First-principles data

crystal & symmetry & case & functional & remark & formation energy [eV per atom] & measured \\
\hline
HfZrCoNi & Amm2 & - & vdW-DF2 & doubtful: it includes the strain energy of another functional's geometry & -0.4 & - \\
OsRuTe$_2$Se$_2$ & C2 & - & vdW-DF-cx & doubtful: it includes the strain energy of another functional's geometry & -0.1 & - \\
Sc$_3$AsTe$_2$ & C2/c & - & optB88-vdW & doubtful: it includes the strain energy of another functional's geometry & -1.3 & - \\
Ta7Mo & R-3m & - & HSE06 & doubtful: it includes the strain energy of another functional's geometry & -0.1 & - \\
Hf5SSe9 & Cm & sheet, 1 layer & r2SCAN+D3(BJ) & - & -1.5 & - \\
Gd2S3-type yttria & Pnma & - & LAK & doubtful: it includes the strain energy of another functional's geometry & -3.8 & Y2O3 (cubic, Ia-3): formation enthalpy = -1905 kJ/mol (thermochemical tables) \\
Ni$_3$Co$_2$RuTa$_2$ & Amm2 & - & SevenNet-l3i5 (machine-learned potential) & - & -0.3 & - \\
Co$_2$Ru$_3$Mo$_2$ & P3m1 & - & MACE-MPA-0 (machine-learned potential) & - & 0.1 & - \\
Ba$_2$As & Fm-3m & - & HSE06 & doubtful: it includes the strain energy of another functional's geometry & -1.0 & - \\
Ga$_2$Ir$_3$Fe & P4/mmm & - & PBEsol & - & -0.3 & - \\
Au$_2$CuNi$_8$ & C2/m & - & PBEsol & - & 0.1 & - \\
Cs2MgSi & Cmcm & - & r2SCAN & - & 0.0 & - \\
Ga$_6$Cu$_6$Zr & Immm & - & MACE-MPA-0 (machine-learned potential) & - & -0.3 & - \\
Ag$_2$PtMg$_6$ & P-3m1 & - & r2SCAN+SOC & doubtful: it includes the strain energy of another functional's geometry & -0.3 & - \\
MgZnGa2Al2O8 & Imm2 & - & MACE-MPA-0 (machine-learned potential) & - & -2.5 & - \\
Au$_2$InSb & R-3m & - & r2SCAN & - & -0.1 & - \\